Calculated properties

## TiS2 (P-3m1)
PBE+D3(BJ) results
mass per unit volume: 3.457 g/cm³
mean nearest-neighbour distance: 2.410 Å
cell parameter a: 3.360 Å
unit-cell edge length c: 5.501 Å
smallest separation between any titanium atom and another atom: 2.410 Å
experiment: density = 3.242 g/cm³ (CdI2 type, single crystal, measured density), a = 3.4 Å (powder X-ray diffraction)

## Zr<sub>2</sub>N (P4<sub>2</sub>/mnm)
DFT-PBE results
mass per unit volume: 6.710 g/cm³
mean nearest-neighbour distance: 2.272 Å
cell parameter a: 5.423 Å
unit-cell edge length c: 3.306 Å
average nearest-neighbor distance at the 3-coordinate Zr site: 2.274 Å

## Fe<sub>2</sub>N (P-31m)
DFT-PBEsol results
mass per unit volume: 7.646 g/cm³
mean nearest-neighbour distance: 1.894 Å
cell parameter a: 4.689 Å
unit-cell edge length c: 4.300 Å
average nearest-neighbor distance at the 3-coordinate Fe site: 1.897 Å
experiment: a = 4.787, c = 4.42 Å (diffraction); Fe2N (phase not stated): density = 7.08 g/cm³ (X-ray density)

## fluorite-type LuH2 (Fm-3m), +0.75% biaxial strain in the (110) plane
DFT (r2SCAN) results
mass per unit volume: 9.338 g/cm³
mean nearest-neighbour distance: 2.166 Å
minimum first-shell distance around Lu: 2.166 Å
d<sub>max</sub> from Lu to its first coordination shell: 2.174 Å
perpendicular strain ε<sub>⊥</sub> along the (110) normal: -0.355 %
experiment: unstrained LuH2 (fluorite, Fm-3m): density = 9.22 g/cm³

## Ba<sub>2</sub>VNiO<sub>6</sub> (P4/mmm)
DFT-PBE results
mass per unit volume: 6.237 g/cm³
mean nearest-neighbour distance: 2.095 Å
cell parameter a: 3.931 Å
unit-cell edge length c: 8.276 Å
average nearest-neighbor distance at the 6-coordinate V site: 1.925 Å

## Ba<sub>2</sub>LaTaO<sub>6</sub> (Pmm2)
DFT-PBEsol results
mass per unit volume: 6.476 g/cm³
mean nearest-neighbour distance: 2.132 Å
cell parameter a: 4.048 Å
unit-cell edge length b: 7.940 Å
unit-cell edge length c: 5.508 Å
average nearest-neighbor distance at the 5-coordinate La site: 2.313 Å

## MoSe<sub>3</sub> (Imma)
DFT-PBEsol results
mass per unit volume: 6.245 g/cm³
mean nearest-neighbour distance: 2.469 Å
cell parameter a: 7.064 Å
unit-cell edge length b: 8.616 Å
unit-cell edge length c: 5.817 Å
d<sub>avg</sub> (Se site to first-shell neighbours): 2.475 Å

## ZnGa<sub>2</sub>S<sub>4</sub> (Aem2)
DFT-PBEsol results
mass per unit volume: 3.829 g/cm³
cell parameter a: 7.456 Å
unit-cell edge length b: 7.447 Å
unit-cell edge length c: 10.40 Å
experiment: ZnGa2S4 (defect chalcopyrite, I-4): density = 3.8 g/cm³ (structure assignment uncertain)

## Sn<sub>2</sub>ScTaO<sub>6</sub> (P4/mmm)
DFT-PBE results
mass per unit volume: 6.834 g/cm³
mean nearest-neighbour distance: 2.150 Å
cell parameter a: 4.065 Å
unit-cell edge length c: 8.223 Å
average nearest-neighbor distance at the 6-coordinate Sc site: 2.066 Å

## Zr<sub>3</sub>TaTe<sub>8</sub> (P2/m)
r2SCAN+D3(BJ) results
mass per unit volume: 6.893 g/cm³
mean nearest-neighbour distance: 2.859 Å
cell parameter a: 6.774 Å
unit-cell edge length b: 3.892 Å
unit-cell edge length c: 13.48 Å
interaxial angle β in the conventional cell: 90.13 °

## MgSnN2 (P3m1)
DFT-PBE results
mass per unit volume: 4.916 g/cm³
mean nearest-neighbour distance: 2.065 Å
cell parameter a: 3.453 Å
unit-cell edge length c: 5.596 Å
d<sub>avg</sub> (Sn site to first-shell neighbours): 2.011 Å

## Li<sub>3</sub>As (Fm-3m)
DFT-PBEsol results
mass per unit volume: 2.779 g/cm³
mean nearest-neighbour distance: 2.648 Å
cell parameter a: 6.116 Å
average nearest-neighbor distance at the 8-coordinate As site: 2.648 Å
experiment: a = 6.214 Å (powder X-ray diffraction); Li3As (P63/mmc): density = 2.45 g/cm³ (X-ray density)